Simulation summary

Task: estimate the r²SCAN result for Ga incorporated on the Zn sublattice in Cu4Zn3 intermetallic in R-3 (site fraction 1/12).
Answer: lattice constant a 10.90 Å, lattice constant c 5.028 Å, mean distance from the doped site to its 8 nearest neighbours 2.519 Å and change in volume per atom 0.318 %

Q: What does r²SCAN give for Zr2CoPt in Pmc21?
A: The lattice constant a is 4.241 Å, the lattice constant b is 5.369 Å, the lattice constant c is 6.223 Å, the density is 10.23 g/cm³, the mean distance to the nearest neighbour is 2.634 Å and the mean distance from Co to its 11 nearest neighbours is 2.845 Å.

Q: What does r²SCAN give for CdMgO2 (cadmium magnesium oxide) in P1?
A: The lattice constant a is 3.367 Å, the lattice constant b is 5.868 Å, the lattice constant c is 5.963 Å, the density is 5.038 g/cm³, the mean distance to the nearest neighbour is 2.024 Å and the mean distance from Mg to its 4 nearest neighbours is 1.977 Å.

Task: estimate the r²SCAN result for Ba2AgZn3 intermetallic in Fmmm.
Answer: lattice constant a 9.028 Å, lattice constant b 9.357 Å and lattice constant c 16.21 Å

Q: What does GGA-PBEsol give for a (100) film of LaCoPO (about 10 Å thick)?
A: The lattice constant a is 3.896 Å, the lattice constant b is 8.336 Å, the mean distance to the nearest neighbour is 2.200 Å and the height between the outermost atoms is 8.187 Å.

Task: estimate the r²SCAN result for ZrTiMoPd intermetallic in F-43m.
Answer: lattice constant a 6.463 Å

Task: estimate the r²SCAN result for Ga2AlPAs2 in Imm2.
Answer: lattice constant a 3.962 Å, lattice constant b 3.964 Å, lattice constant c 16.76 Å, density 4.380 g/cm³, mean distance to the nearest neighbour 2.415 Å and shortest distance between two atoms 2.385 Å

Task: estimate the GGA-PBEsol result for O incorporated on the N sublattice (site 3 of 6) in TaW2N3 (tantalum tungsten nitride) in P3m1 (site fraction 1/24).
Answer: lattice constant a 2.958 Å, lattice constant c 18.92 Å, mean distance from the doped site to its 4 nearest neighbours 2.119 Å and change in volume per atom -0.127 %

Task: estimate the GGA-PBEsol result for B incorporated on the Si sublattice in SiWO5 in C2/c (site fraction 1/4).
Answer: lattice constant a 7.341 Å, lattice constant b 7.405 Å, lattice constant c 7.334 Å, mean distance from the doped site to its 4 nearest neighbours 1.463 Å and change in volume per atom -3.295 %

Q: What does r²SCAN give for Na2IrO4 (sodium iridium oxide) in C2/m?
A: The lattice constant a is 10.34 Å, the lattice constant b is 3.086 Å, the lattice constant c is 6.062 Å, the density is 6.028 g/cm³, the mean distance to the nearest neighbour is 2.039 Å and the β of the conventional cell is 120.6 °.

Task: estimate the GGA-PBEsol result for Na2Cd2PBi in Cm.
Answer: lattice constant a 8.180 Å, lattice constant b 4.782 Å, lattice constant c 8.194 Å, density 5.613 g/cm³, mean distance to the nearest neighbour 2.788 Å and mean distance from Bi to its 8 nearest neighbours 2.996 Å

Q: What does r2SCAN+rVV10 give for Co incorporated on the Ge sublattice in orthorhombic copper germanate (site fraction 1/6) (remark: not the ground state)?
A: The lattice constant a is 8.196 Å, the lattice constant b is 2.935 Å, the lattice constant c is 4.778 Å, the mean distance from the doped site to its 4 nearest neighbours is 1.845 Å and the change in volume per atom is -1.351 %.

Q: What does r²SCAN give for Au incorporated on the Zn sublattice in Zn2Sn2As3Sb in C2 (site fraction 1/8)?
A: The lattice constant a is 13.44 Å, the lattice constant b is 5.965 Å, the lattice constant c is 5.973 Å, the mean distance from the doped site to its 4 nearest neighbours is 2.558 Å and the change in volume per atom is 0.416 %.

Q: What does r²SCAN give for Na incorporated on the Zn sublattice in ecandrewsite (zinc metatitanate) (site fraction 1/8)?
A: The lattice constant a is 5.083 Å, the lattice constant c is 13.95 Å, the mean distance from the doped site to its 6 nearest neighbours is 2.252 Å and the change in volume per atom is 1.029 %.

Task: estimate the r²SCAN result for NbCoAl5 in P4/mmm.
Answer: lattice constant a 4.036 Å and lattice constant c 6.527 Å

Q: What does r²SCAN give for Zr2Ru3PdSi3 (zirconium ruthenium palladium silicide) in Amm2?
A: The lattice constant a is 3.761 Å, the lattice constant b is 10.89 Å, the lattice constant c is 6.668 Å, the density is 8.224 g/cm³, the mean distance to the nearest neighbour is 2.519 Å and the shortest distance between two atoms is 2.426 Å.

Task: estimate the GGA-PBEsol result for Ru incorporated on the Fe sublattice (next to 8 Fe) in MnFe6Co intermetallic in I4/mmm (site fraction 1/24).
Answer: lattice constant a 5.589 Å, lattice constant c 5.632 Å, mean distance from the doped site to its 8 nearest neighbours 2.463 Å and change in volume per atom 1.215 %

Task: estimate the r2SCAN+D3(BJ) result for Br substituting for S in 1T-TiS2 in P-3m1 (12.5% Br).
Answer: lattice constant a 3.419 Å, lattice constant c 5.847 Å, mean distance from the doped site to its 3 nearest neighbours 2.641 Å and change in volume per atom 3.566 %

Q: What does GGA-PBEsol give for Cu substituting for Fe in Fe3Se4 in R-3 (1 in 12)?
A: The lattice constant a is 9.049 Å, the lattice constant c is 10.21 Å, the mean distance from the doped site to its 9 nearest neighbours is 2.560 Å and the change in volume per atom is 1.100 %.

Task: estimate the r²SCAN result for Se incorporated on the P sublattice in YNiP2 (yttrium nickel phosphide) in I-4m2 (site fraction 1/18).
Answer: lattice constant a 3.819 Å, lattice constant c 9.163 Å, mean distance from the doped site to its 3 nearest neighbours 2.399 Å and change in volume per atom 0.857 %

Task: estimate the r²SCAN result for Nb2Co3Sn intermetallic in P6_3/mmc.
Answer: lattice constant a 4.995 Å, lattice constant c 7.829 Å, density 9.450 g/cm³, mean distance to the nearest neighbour 2.512 Å and shortest distance between two atoms 2.316 Å

Task: estimate the r²SCAN result for Co6Ni4ZnSi19 (cobalt nickel zinc silicide) in C2.
Answer: lattice constant a 5.337 Å, lattice constant b 26.80 Å and lattice constant c 5.336 Å

Q: What does GGA-PBEsol give for Cr incorporated on the Nb sublattice in ZrNbMn4 intermetallic in F-43m (site fraction 1/4)?
A: The lattice constant a is 6.800 Å, the mean distance from the doped site to its 16 nearest neighbours is 2.821 Å and the change in volume per atom is -1.603 %.

Q: What does r²SCAN give for SnGe11 (tin germanide) in C222?
A: The lattice constant a is 5.752 Å, the lattice constant b is 17.25 Å and the lattice constant c is 5.755 Å.

Q: What does HSE give for N substituting for As (4-fold site) in AlB4P3As2 in R3m (1 in 14)?
A: The lattice constant a is 3.359 Å, the lattice constant c is 42.08 Å, the mean distance from the doped site to its 4 nearest neighbours is 1.709 Å and the change in volume per atom is -2.055 %.

Task: estimate the GGA-PBEsol result for Si incorporated on the Ga sublattice in α-gallium(III) oxide in R-3c (site fraction 1/16).
Answer: lattice constant a 5.009 Å, lattice constant c 13.48 Å, mean distance from the doped site to its 6 nearest neighbours 1.838 Å and change in volume per atom 0.272 %

Task: estimate the r²SCAN result for La2Rh3GaSi4 (lanthanum rhodium gallium silicide) in P-4m2.
Answer: lattice constant a 4.220 Å and lattice constant c 10.05 Å

Task: estimate the r²SCAN result for Pb incorporated on the Al sublattice (site 1 of 3) in Ni4AuAl3 intermetallic in P4/mmm (site fraction 1/12).
Answer: lattice constant a 3.978 Å, lattice constant c 6.380 Å, mean distance from the doped site to its 8 nearest neighbours 2.556 Å and change in volume per atom 2.863 %

Q: What does r²SCAN give for Si incorporated on the Ga sublattice (site 2 of 3) in ScFe6Ga6 intermetallic in C2/m (site fraction 1/12)?
A: The lattice constant a is 9.758 Å, the lattice constant b is 8.557 Å, the lattice constant c is 4.985 Å, the mean distance from the doped site to its 14 nearest neighbours is 2.801 Å and the change in volume per atom is -0.492 %.

Q: What does GGA-PBEsol give for Ag4TeO4S in P2_13?
A: The lattice constant a is 8.646 Å.
Experiment gives it a = 8.626 Å (powder X-ray diffraction).

Q: What does r²SCAN give for P incorporated on the N sublattice (site 2 of 5) in Zr5Ti3N8 (zirconium titanium nitride) in P4/mmm (12.5% P doping)?
A: The lattice constant a is 3.184 Å, the lattice constant c is 19.45 Å, the mean distance from the doped site to its 6 nearest neighbours is 2.686 Å and the change in volume per atom is 9.921 %.

Task: estimate the r²SCAN result for Al incorporated on the Zn sublattice (site 2 of 3) in Zn5SeTe4 in I-4m2 (site fraction 1/15).
Answer: lattice constant a 4.288 Å, lattice constant c 30.18 Å, mean distance from the doped site to its 4 nearest neighbours 2.659 Å and change in volume per atom 1.474 %